Simulation summary

Q: What does revTPSS give for monoclinic YLuSi₂O₇ (No. 12) (remark: doubtful: it includes the strain energy of another functional's geometry)?
A: The ΔE_f is -3.29 eV per atom.

Q: What does LDA give for monoclinic NiCu₄ (No. 12) (+1% biaxial strain parallel to (100))?
A: The unit-cell edge length a is 8.206 angstrom, the b is 2.501 angstrom, the lattice parameter c is 6.126 angstrom, the ρ_calc is 9.591 g/cm3, the nearest-neighbor distance averaged over all atoms is 2.456 angstrom and the shortest Ni–neighbor distance in the first coordination shell is 2.450 angstrom.

Q: What does PBE give for orthorhombic Pt₃Zn₃AlPb (No. 38)?
A: The calculated E_g is 0.00 eV.

Q: What does PBE+D3(BJ) give for CdI2-type HfSe₂ (at 1 GPa)?
A: The lowest optical phonon frequency at Γ (imaginary shown as negative) is 101.7 cm-1.

Task: estimate the r2SCAN result for rutile IrO₂ (+2% [001] uniaxial strain, lateral dimensions fixed).
Answer: nearest-neighbor distance averaged over all atoms 1.968 angstrom, shortest Ir–neighbor distance in the first coordination shell 1.968 angstrom and longest Ir bond length in the first coordination shell 2.013 angstrom

Task: estimate the LDA result for Al3PAs2 (I-4m2) (+1.5% uniaxial strain along [100]).
Answer: lattice parameter c 16.57 angstrom, ρ_calc 3.320 g/cm3, nearest-neighbor distance averaged over all atoms 2.408 angstrom, shortest Al–neighbor distance in the first coordination shell 2.378 angstrom, longest Al bond length in the first coordination shell 2.444 angstrom and mean strain normal to the load axis -0.402 %

Task: estimate the PBEsol result for a freestanding sheet of As₃In₂GaSe₆Te₃ (remark: doubtful).
Answer: ionization energy 4.80 eV

Q: What does rev-vdW-DF2 give for trigonal FeWS₃Se (No. 156) (at 0.5 GPa)?
A: The N(E) within ~0.2 eV of E_F is 0.511 states/eV per atom, the spin polarisation of the electronic states near the Fermi level is -43.94 % and the largest atomic spin magnetic moment is 1.516 μB.

Q: What does WC give for tetragonal In₃AlP₄ (No. 115)?
A: The volume is 24.0 A^3/atom.

Q: What does LDA (VWN) give for ZrVC2 (R-3m) (-1.2% uniaxial strain along [11-20])?
A: The calculated E_g is 0.00 eV.

Q: What does PBE give for orthorhombic CsLaAl₂Ge₂ (No. 25)?
A: The longest Al bond length in the first coordination shell is 2.759 angstrom.

Q: What does PBE give for orthorhombic Zr₃GeO₈ (No. 38)?
A: The ΔE_f is -2.84 eV per atom.

Q: What does PET-MAD-S 1.6 (machine-learned potential) give for orthorhombic InBr (No. 63) (at 4.5 GPa)?
A: The volume is 27.4 A^3/atom.
As measured, InBr (Cmcm) at ambient pressure has a volume of 32.67 Å³/atom (diffraction).

Task: estimate the PBEsol result for rock-salt YSb.
Answer: volume 28.6 A^3/atom
As measured, it has a volume of 29.28 Å³/atom (diffraction).

Task: estimate the PBE result for trigonal Mg₃SeTe₂ (No. 156).
Answer: ΔE_f -0.98 eV per atom

Task: estimate the PBE+D3(BJ) result for gray selenium (Se) (ε_[112̄0] = -1.5%, uniaxial).
Answer: electron band mass 0.09 m₀

Q: What does HSE06@PBE give for a freestanding sheet of Sb₂SeTe₂?
A: The calculated minimum direct band gap is 1.257 eV.

Q: What does PBE+D3(BJ) give for trigonal WZrSSe₃ (No. 156)?
A: The ρ_calc is 7.090 g/cm3, the nearest-neighbor distance averaged over all atoms is 2.567 angstrom, the unit-cell edge length a is 3.429 angstrom, the lattice parameter c is 12.51 angstrom and the avg. NN distance at the Zr site (6 neighbors) is 2.595 angstrom.

Task: estimate the PBEsol result for monoclinic AgInW₂O₈ (No. 3).
Answer: volume 12.4 A^3/atom
Experimentally, AgInW2O8 (P2/c) has a volume of 12.95 Å³/atom (diffraction).

Task: estimate the r2SCAN result for hexagonal VN (No. 194) (+1% biaxial strain parallel to (0001)).
Answer: volume 8.6 A^3/atom
Measurements on unstrained VN (Fm-3m) find a volume of 8.77 Å³/atom (diffraction).

Task: estimate the PBEsol result for Al4P2AsSb (Pmm2) (-1% uniaxial strain along [010]).
Answer: volume 22.9 A^3/atom

Q: What does LDA give for tetragonal Cs₂ClBr (No. 99)?
A: The ΔE_f is -2.40 eV per atom.

Task: estimate the SevenNet-0 (machine-learned potential) result for Sc2AlN3 (P-3m1) (-1.2% uniaxial strain along [0001]).
Answer: volume 10.4 A^3/atom

Q: What does PET-OMat-S (machine-learned potential) give for rhombohedral AuAlS₂ (No. 160)?
A: The bulk elastic modulus is 34 GPa.

Task: estimate the r2SCAN result for Sr2BiTaO6 (P4/mmm).
Answer: unit-cell edge length a 4.237 angstrom, lattice parameter c 8.484 angstrom, ρ_calc 7.208 g/cm3 and nearest-neighbor distance averaged over all atoms 2.227 angstrom

Task: estimate the r2SCAN+D3(BJ) result for trigonal NbSn₂S₅Se (No. 156).
Answer: N(E) within ~0.2 eV of E_F 0.277 states/eV per atom

Q: What does PBE+D3(BJ) give for Hf2P3I3 (Pm)?
A: The shortest Hf–neighbor distance in the first coordination shell is 2.519 angstrom and the longest Hf bond length in the first coordination shell is 2.560 angstrom.

Task: estimate the AM05 result for monoclinic Pb₂ZnS₂Se (No. 8) (remark: doubtful: the cell's symmetry or starting geometry may have kept it from a lower structure).
Answer: volume 23.6 A^3/atom

Task: estimate the PBE+D3(BJ) result for monoclinic Ti₂P₂As₃I₃ (No. 8).
Answer: unit-cell edge length a 6.900 angstrom, b 11.10 angstrom, lattice parameter c 6.644 angstrom, ρ_calc 5.215 g/cm3, nearest-neighbor distance averaged over all atoms 2.443 angstrom and conventional-cell β 107.3 degrees

Task: estimate the LDA result for Mn2FePd3 (Cmmm) (+5.4% shear strain between [100] and [001]).
Answer: total magnetic moment per atom 1.77 μ_B/atom

Task: estimate the PET-OMat-S (machine-learned potential) result for monoclinic Hf₄S₅Te₃ (No. 8).
Answer: bulk elastic modulus 38 GPa

Task: estimate the PBEsol result for trigonal Ga₃Al₃As₅Sb (No. 156) (-1% biaxial strain parallel to (0001)).
Answer: E(ε) − E(0) 2.258 meV per atom and mean biaxial stress (tension positive) -1.546 GPa